formula	symmetry	observed	theory	ΔE_f [eV/atom]
thorium molybdate	P2_12_12_1, No. 19	ThMo2O8 (phase not stated): formation enthalpy -2742.2 kJ/mol (298.15 K, solution calorimetry)	r2SCAN	-2.70
Li2GdScNb20O32	P1, No. 1	-	r2SCAN	-2.55
silicon ditelluride	I-42d, No. 122	-	r2SCAN+rVV10	-0.08
Cu3Au-type Pd3Sn	-	-	r2SCAN	-0.50
Hf14Os20Ga11	I4/m, No. 87	-	r2SCAN	-0.57
BaSb2O4	C2, No. 5	-	r2SCANh	-1.88
CsKIn2F6	Pmn21	-	r2SCAN+rVV10	-2.77
Pb7Cr8SnO32	P1, No. 1	-	r2SCAN	-1.75
NbTeSeBr2	P-1	-	r2SCAN+D4	-0.81
TiMo3N3	Pm-3m, No. 221	-	r2SCAN	-0.80
Cd4TeSeS2	I-42m	-	r2SCAN+rVV10	-0.68
LiMgNiZn3	P6_3mc, No. 186	-	HSE06	-0.19
silicon(IV) selenide	Ibam, No. 72	formation enthalpy -180 kJ/mol (298 K, thermochemical tables)	HSE06+D3	-0.48
RuPt	R-3m, No. 166	-	r2SCAN	-0.01
TcPd6Au	C2/m, No. 12	-	PBEsol	-0.01
Zn24Be3S26	Cm, No. 8	-	r2SCAN	-0.93
CsScTeSe	P6_3mc, No. 186	-	r2SCAN+rVV10	-1.66
Hf5Al3C	P6_3/mcm, No. 193	-	r2SCAN	-0.52
AgCuMgSiTe4	Pc, No. 7	-	r2SCAN+rVV10	-0.31
CdCoO2	R-3m, No. 166	-	r2SCAN	-1.10
ordered Cs0.25Rb0.75LuO2	R-3m, No. 166	-	r2SCAN	-2.92
ZnGaSnAs3	Imm2, No. 44	-	r2SCAN+rVV10	-0.27
barium ruthenium trioxide	P321, No. 150	-	r2SCAN	-2.03
magnesium hafnate	R-3, No. 148	-	r2SCAN	-3.41
SbAsO4	P2_1/m, No. 11	-	r2SCAN+D4	-1.41
Cs7O2Te	I4/mmm	-	r2SCAN+rVV10	-1.08
ordered In0.5Al0.5BO3	R-3, No. 148	-	r2SCAN	-2.63
lead(IV) oxide	R-3m, No. 166	PbO2 (tetragonal, P42/mnm): formation enthalpy -277.4 kJ/mol (298 K)	r2SCAN	-0.85
baddeleyite-type scandium oxide fluoride	-	-	r2SCAN	-4.08
RhCuZn2Sb2	I-42d, No. 122	-	r2SCAN+rVV10	-0.21
Ti3SnO8	P2, No. 3	-	r2SCAN	-2.94
LiNb6O12	P1, No. 1	-	r2SCAN	-2.69